Y2In3Al3N8 in P-4, neutral In vacancy (site 1 of 2), 32-atom cell
functional: TASK
calculated largest energy gap near the Fermi level: 0.856 eV
calculated highest occupied to lowest unoccupied eigenvalue gap: 0.856 eV

MoSSe in Pmma, neutral S-on-Se antisite defect, 24-atom simulation cell
functional: TASK
calculated largest energy gap near the Fermi level: 1.030 eV
calculated highest occupied to lowest unoccupied eigenvalue gap: 1.030 eV
experiment: MoSSe (P3m1): band gap 1.96 eV (film, 1 layer, 13 K, scanning tunnelling spectroscopy)

CaGe2O5 in P-1, Sr substituting for Ca, 1 in 4
functional: HSE
remark: doubtful: the cell isn't fully relaxed
calculated largest energy gap near the Fermi level: 4.531 eV
calculated highest occupied to lowest unoccupied eigenvalue gap: 4.531 eV

alpha-B, Se at a substitutional site (7-fold site), 1 of 48 replaced
functional: GGA-PBEsol
calculated largest energy gap near the Fermi level: 0.502 eV
calculated highest occupied to lowest unoccupied eigenvalue gap: 0.000 eV
experiment: undoped B (β-rhombohedral, R-3m): band gap 1.5 eV (approximate)

Cd$_3$SeTe$_2$ in P$\bar{4}$m2
functional: r²SCAN
calculated largest energy gap near the Fermi level: 0.977 eV
calculated highest occupied to lowest unoccupied eigenvalue gap: 0.977 eV

rhombohedral BiFeO$_3$ in R3c, Pt dopant on a Bi site, 1 of 8 replaced
functional: r²SCAN
remark: doubtful
calculated largest energy gap near the Fermi level: 1.243 eV

CuO$_7$Rb$_4$Si$_2$ in P$\bar{1}$
functional: r2SCAN+D4
calculated largest energy gap near the Fermi level: 1.541 eV
calculated highest occupied to lowest unoccupied eigenvalue gap: 1.541 eV

PtS$_2$SnTe$_2$ in Pm, Se dopant on a Te site (next to 1 Pt and 2 Sn), 25% Se doping
functional: GGA-PBEsol
calculated largest energy gap near the Fermi level: 0.329 eV
calculated highest occupied to lowest unoccupied eigenvalue gap: 0.329 eV